| Crystal | Space group | Case | Theory | Remark | Calculated minimum direct band gap [eV] | experimental value |
|---|---|---|---|---|---|---|
| ZnCd2Te3 | No. 36 | (110) face, 13.2 Å thick | RPBE | - | 1.653 | - |
| AlGaLi2O4 | No. 12 | (010) face, 5.7 Å thick | HSE06@PBE | - | 4.733 | - |
| AlGaIn2As4 | No. 8 | - | DFT-PBE | doubtful: the gap is so narrow that the bands may be crossed or inverted | 0.038 | - |
| M'-TaLuO4 | No. 13 | (010) face, 5.4 Å thick | DFT-r2SCAN | - | 5.186 | - |
| ZnCdSSe | No. 156 | (11-20) face, 6.2 Å thick | HSE06@PBE | - | 2.940 | Cd0.5Zn0.5S0.5Se0.5 (wurtzite, P63mc): band gap 2.45 eV (film, 300 K, optical transmission) |
| rutile TiO2 | No. 136 | (101) face, 7.5 Å thick | DFT-HSE06 | - | 3.339 | bulk TiO2 (rutile, P42/mnm): smallest direct gap 3.2 eV |
| ZnMgO2 | No. 166 | (11-20) face, 7.5 Å thick | DFT-PBEsol | - | 0.811 | ZnMgO2 (alloy, P63mc): band gap 4.5 eV (film) |
| SnGe2SeTe2 | Cm | (010) surface, 6.3 Å film | PW91 | - | 0.983 | - |
| NaLiV2O6 | C2/c | - | AM05 | - | 3.177 | - |
| Li2GeO3 | No. 36 | (100) face, 4.8 Å thick | HSE06@PBE | - | 5.477 | bulk Li2GeO3 (Cmc21): optical gap 6.0 eV |
| Y2Si2O7 | - | (110) film, about 11 Å thick | HSE06@PBE | - | 5.854 | - |
| SnMg2S3 | No. 71 | - | DFT-r2SCAN | - | 1.343 | - |
| GeSiO4 | No. 65 | (010) face, 6.1 Å thick | HSE06@PBE | - | 4.402 | - |
| MgSiO3 | C2/m | (001) surface, 11.1 Å film | PBE+D3(BJ) | - | 2.553 | bulk MgSiO3 (enstatite, Pbca): band gap 8.8 eV (300 K, normal-incidence specular reflectance) |
| NbOI2 | No. 5 | 2D slab, 3-layer slab | HSE06@PBE | - | 1.821 | - |
| R8 Sn | No. 148 | (11-20) face, 12.7-Å-thick slab passivated with hydrogen | DFT-PBEsol | doubtful: the gap is so narrow that the bands may be crossed or inverted | 0.208 | bulk Sn (α (gray tin), Fd-3m): band gap 0.0 eV (zero-gap) |